rhombohedral C1 N4 Nb1 Ti4 (R-3m), neutral Vac_Ti defect (next to 6 N), cell size N_atoms = 40 | HSE06 | density of states within about 0.4 eV of the Fermi level: 0.256 states/eV per atom
hexagonal As3 Sc4 Te1 (P6_3/mmc), Ni_As defect (site 1 of 2), 1-in-18 replacement | HSEsol | density of states within about 0.4 eV of the Fermi level: 0.288 states/eV per atom
monoclinic In5 P3 Sb2 (C2), neutral Sb_P defect (site 1 of 2), 30-atom cell, chemical potentials of the pure elements | PBEsol | formation energy: 0.40 eV
hexagonal B1 Co6 Ge2 (P-62m), Ga_Ge defect, 1-in-6 replacement | r2SCAN | density of states within about 0.4 eV of the Fermi level: 0.819 states/eV per atom | spin polarisation near the Fermi level: -71.10 % | net spin moment of the cell: 22.82 μB | largest spin moment on one atom: 1.423 μB
orthorhombic Bi1 Pd3 (Pmma) | r2SCAN | lattice constant a: 9.477 Å | lattice constant b: 5.800 Å | lattice constant c: 5.028 Å; vs expt.: a = 9.393, b = 5.752, c = 4.954 Å (cell quoted from ICSD entry 58839, on the paper's own axes)
monoclinic Al2 Ga1 P1 Sb2(0 1 0) (Cm), 4.2 Å thin film | HSE06 | calculated smallest direct gap: 2.209 eV
tetragonal Co2 Hf2 In1 (P4/mbm) | PET-OMat-S (machine-learned potential) | shear modulus (Hill average): 56.59 GPa | Young's modulus (Hill average): 148.9 GPa | elastic constant C11: 197.4 GPa | elastic constant C12: 91.47 GPa | elastic constant C13: 110.1 GPa | elastic constant C33: 198.9 GPa
InWO4F (C2/m), N substituting for O (site 1 of 3), 1 in 16 | HSE06 | lattice constant a: 9.305 Å | lattice constant b: 7.149 Å | lattice constant c: 8.807 Å | mean distance from the doped site to its nearest neighbour: 1.856 Å | change in volume per atom: 0.924 %
InAl2BN4 (P-42m), Sc substituting for In, 1 in 8 | HSE06 | calculated widest gap near the Fermi level: 3.447 eV | calculated gap between filled and empty levels: 3.447 eV
monoclinic Ge1 Hf1 O8 Ti2 (Pm), neutral Vac_O defect (site 7 of 8), 24-atom cell, chemical potentials of the pure elements | PBEsol | formation energy: 6.13 eV
CoSe2, (100) film, about 9 Å thick, with Te for the outermost Se | HSE06 | work function: 4.91 eV
rhombohedral Pt1 U1(11-20) (R-3m), 8.5 Å thin film | PBEsol | mean distance to the nearest neighbour: 2.749 Å | distance between the film's outermost nuclei: 7.101 Å | shortest distance between two atoms: 2.685 Å
hexagonal Cu3 Mg2 P1(10-10) (P6_3/mmc), 4.3 Å thin film | PBEsol | work function: 3.84 eV
CaYSeS (R3m), (11-20) surface, 5.9 Å film | LDA | calculated band gap: 0.00 eV
rhombohedral Au4 Zn1(10-11) (R-3m), 10.0 Å thin film | r2SCAN | density of states within about 0.2 eV of the Fermi level: 0.292 states/eV per atom
V7Pd (I4/mmm), Pt substituting for Pd, 1 in 4 | MACE-MPA-0 (machine-learned potential) | substitution energy: -1.11 eV